Simulation summary

Co<sub>2</sub>NbIn (P4/mmm, no. 123) by r2SCAN -> ε<sub>2</sub>^inter(3 eV) 20, ε<sub>2</sub>^inter(5 eV) 11
La<sub>6</sub>GeS<sub>5</sub> (C2/m, no. 12) by r²SCAN+rVV10 -> average Bader volume per La atom 22.8 Å^3, average Bader volume per Ge atom 34.2 Å^3, average Bader volume per S atom 28.7 Å^3
nickel selenate (NiSeO<sub>4</sub>) (Cmcm, no. 63) by HSE06 -> calculated direct gap E<sub>g</sub>^dir 4.87 eV
orthorhombic potassium calcium fluoride (Pnma, no. 62) by r2SCAN -> VB1–VB2 splitting 0.00 eV
BaAg<sub>3</sub>Au<sub>2</sub> (P6/mmm, no. 191) by r2SCAN -> shear modulus 19.6 GPa, Young modulus 54.1 GPa, Poisson's ratio (μ) 0.38, crystallographic density D<sub>x</sub> 10.5 g cm⁻³, modulus of hydrostatic compression 72.5 GPa, A^U 0.08
Ce<sub>2</sub>NbReN<sub>6</sub> (P2<sub>1</sub>/c, no. 14) by r2SCAN -> color coordinate L* 72, CIELAB red-green coordinate a* -1, color parameter b* -1, C*<sub>ab</sub> 1
FeNbMoO6 (P42nm) by r²SCAN+U shifted to the HSE06 gap -> real part of the refractive index at 589 nm with the electric field perpendicular to c 2.91, real part of the refractive index for E ∥ c at 589 nm 2.76
CuScS<sub>2</sub> (R3m, no. 160) by r2SCAN -> calculated E<sub>gap</sub> 0.82 eV [experiment: CuScS2 (P3m1): band gap 1.8 eV (optical absorption)]
CsCd<sub>2</sub>Cl<sub>5</sub> (Cmcm, no. 63) by r²SCAN+rVV10 -> shortest Cd–Cl bond length 2.56 angstrom, shortest Cs–Cl bond length 3.35 angstrom
Cu2MgAlS4 (I-42m) by r2SCAN -> net magnetization 0.12 μ_B/atom
Y5CoTe4 (I4/m) by r²SCAN+rVV10 -> ∂E<sub>g</sub>/∂p -62.7 meV/GPa, calculated band-gap deformation potential dE_g/d ln V 3.43 eV, calculated hydrostatic deformation potential of the lowest direct gap (dE/d ln V) 2.73 eV, logarithmic derivative of the magnetic moment with respect to volume 0.72, modulus of hydrostatic compression 54.8 GPa
Ca<sub>2</sub>Pt<sub>2</sub>In<sub>3</sub>Ga (Cm, no. 8) by r2SCAN -> Re ε<sub>r</sub> at 633 nm wavelength -2.7, imaginary relative permittivity (2nk) at 633 nm 16
PbPt<sub>2</sub>O<sub>4</sub> (P-1, no. 2) by r2SCAN -> density of states at the Fermi energy including spin-orbit interaction 0.33 per eV per atom
Fe<sub>4</sub>Pd<sub>3</sub>Pt (Pmma, no. 51) by r2SCAN -> electronic DOS at the Fermi energy 0.68 per eV per atom
V<sub>2</sub>InC (R-3m, no. 166) by r2SCAN -> In NQCC (absolute value) 408 MHz, maximum indium nuclear quadrupole resonance (NQR) frequency 68.0 MHz, EFG tensor eigenvalue V<sub>zz</sub> for C 0.24 ×10²¹ V/m², (V<sub>xx</sub> − V<sub>yy</sub>)/V<sub>zz</sub> at the C site 0.14
MnFeNi<sub>6</sub> (P4/mmm, no. 123) by r²SCAN with spin–orbit coupling -> magnetocrystalline anisotropy energy per unit volume -0.059 MJ/m³, magnetocrystalline anisotropy (MCA) -0.0041 meV per magnetic atom, μ₀M_spin 1.44 T
Li<sub>2</sub>Ca<sub>2</sub>Si<sub>5</sub>O<sub>13</sub> (P-1, no. 2) by HSE06 -> calculated E<sub>gap</sub> 6.71 eV
Rb<sub>2</sub>K<sub>2</sub>RhO<sub>4</sub> (C2/m, no. 12) by r²SCAN shifted to the HSE06 gap -> n<sub>∞</sub> 1.92, electronic part of the relative permittivity (ε<sub>el</sub>) 3.69, refractive index at 589 nm 2.05, optical birefringence (λ → ∞) 0.395, optical anisotropy Δn (589 nm) 0.539, E<sub>onset</sub> (direct absorption, α = 1/μm) 2.60 eV
FeRh5Al6 (Immm) by r2SCAN -> ρ × λ (worst axis) 27.0 ×10⁻¹⁶ Ω m²
VCo2Cu (Fm-3m) by r2SCAN -> shortest Co–Cu bond length 2.46 angstrom, shortest V–Co bond length 2.46 angstrom
Co<sub>3</sub>MnS<sub>4</sub> (P-43m, no. 215) by r2SCAN -> shear modulus 27.6 GPa, Young modulus 67.1 GPa, Poisson's ratio (μ) 0.21, crystallographic density D<sub>x</sub> 3.87 g cm⁻³, modulus of hydrostatic compression 39.1 GPa, A^U 0.04
Y<sub>2</sub>GaSi<sub>2</sub> (Immm, no. 71) by r2SCAN -> ε<sub>2</sub>^inter(3 eV) 14, ε<sub>2</sub>^inter(5 eV) 9.7
Hf<sub>3</sub>RuAl<sub>3</sub>Si<sub>2</sub> (P-62m, no. 189) by r2SCAN -> ρ × λ (worst axis) 24.1 ×10⁻¹⁶ Ω m², transport spin polarization P<sub>t</sub> -3 %
titanium dioxide (TiO<sub>2</sub>) (I4/mmm, no. 139) by r2SCAN -> shortest Ti–O bond length 1.80 angstrom